First-principles data

## VCo (Pm-3m), +3% uniaxial strain along [111]
r²SCAN results
volume: 12 Å³ per atom

## MgHF (I41md, tetragonal)
r²SCAN results
volume: 10 Å³ per atom

## Ta5V3N8 (Amm2, orthorhombic)
r2SCAN+SOC results
formation energy: -1.2 eV per atom

## KLi2InF6 (R-3, rhombohedral)
SevenNet-0 (machine-learned potential) results
formation energy: -2.8 eV per atom

## NaCl-type SrO
vdW-DF2 results
elastic constant C44: 56.91 GPa
Poisson's ratio (Hill average): 0.218
longitudinal speed of sound in a polycrystal: 5.893 km/s
transverse speed of sound in a polycrystal: 3.538 km/s
elastic Debye temperature: 441.6 K
observed: C44 59 GPa (rock salt, single crystal), Poisson's ratio 0.21 (cubic, 293 K, polycrystal average from single-crystal data), longitudinal speed of sound 5.771 km/s (rock salt, single crystal, 298 K, Hill average from single-crystal constants, ultrasonic pulse), transverse speed of sound 3.43 km/s (300 K, Hill average of single-crystal elastic constants), Debye temperature 437.8 K (rock salt, 298 K, from elastic constants, Hill average of single-crystal elastic constants, ultrasonic pulse)

## SiGe10C3 (Imm2, orthorhombic)
r²SCAN results
density: 5.230 g/cm³
mean distance to the nearest neighbour: 2.223 Å
lattice constant a: 3.616 Å
lattice constant b: 3.742 Å
lattice constant c: 37.09 Å
mean distance from the Si site to its 4 nearest neighbours: 2.336 Å

## CrNiSi (Pnma, orthorhombic), up-down-up-down spin configuration
r²SCAN results
largest spin moment on one atom: 3.035 μB

## Pd6Mn5Fe (C2/m)
MACE-MPA-0 (machine-learned potential) results
remark: not the ground state
formation energy: -0.1 eV per atom

## CaS2O7 (P-1, triclinic)
vdW-DF2 results
theoretical band gap: 5.4 eV

## C7H5IO2 (P21), at 1.5 GPa
vdW-DF results
remark: doubtful
hole mass (harmonic mean over directions): 1.492 m_e

## C4H6 (C2/m, monoclinic)
OFR2 results
remark: doubtful
hole mass (harmonic mean over directions): 1.406 m_e

## tetragonal copper nitroprusside (FeCuC5N6O)
r²SCAN results
volume: 20 Å³ per atom

## RuPtNiAl (F-43m, cubic)
MACE-MPA-0 (machine-learned potential) results
elastic constant C11: 194.5 GPa
elastic constant C12: 225.9 GPa
elastic constant C44: 83.51 GPa

## TaSn4S8Se2 (P3m1, trigonal)
r2SCAN+rVV10 results
volume: 23 Å³ per atom

## NiZn2Ga (P63/mmc, hexagonal)
revTPSS results
theoretical band gap: 0.0 eV

## ScCrO4 (Cmcm, orthorhombic)
MACE-MPA-0 (machine-learned potential) results
bulk modulus: 85 GPa

## Bi2LaAlO6 (R3, rhombohedral)
r²SCAN results
volume: 14 Å³ per atom

## Sc2PtCu2 (I4/mmm, tetragonal), -2.4% strain along the [110] axis, no transverse cell relaxation
PET-OMat-S (machine-learned potential) results
energy relative to the unstrained cell: 6.513 meV/atom
uniaxial stress, positive in tension: -5.451 GPa

## ordered PbSe0.8Te0.2 (P-3m1, trigonal)
PET-OMat-S (machine-learned potential) results
bulk modulus: 35 GPa

## BiNi2F9 (P321, trigonal)
AM05 results
theoretical band gap: 0.0 eV

## V5Ir (Cmmm, orthorhombic)
r²SCAN results
formation energy: -0.4 eV per atom

## BaNbO3 (P63/mmc, hexagonal)
SevenNet-l3i5 (machine-learned potential) results
volume: 15 Å³ per atom
observed: BaNbO3 (Pm-3m): volume 13.18 Å³/atom (diffraction)

## Ba2AuCuBi2 (P-6m2, hexagonal), pressurized to 6 GPa
r²SCAN results
lattice constant a: 4.736 Å
density: 9.229 g/cm³
mean distance to the nearest neighbour: 2.991 Å
mean distance from the Bi site to its 3 nearest neighbours: 2.734 Å

## Pd5Mn2Sb (I4/mmm, tetragonal)
PBEsol+DMFT results
largest lasting moment of a d shell in the paramagnet: 3.980 μB
largest instantaneous moment of a d shell: 4.066 μB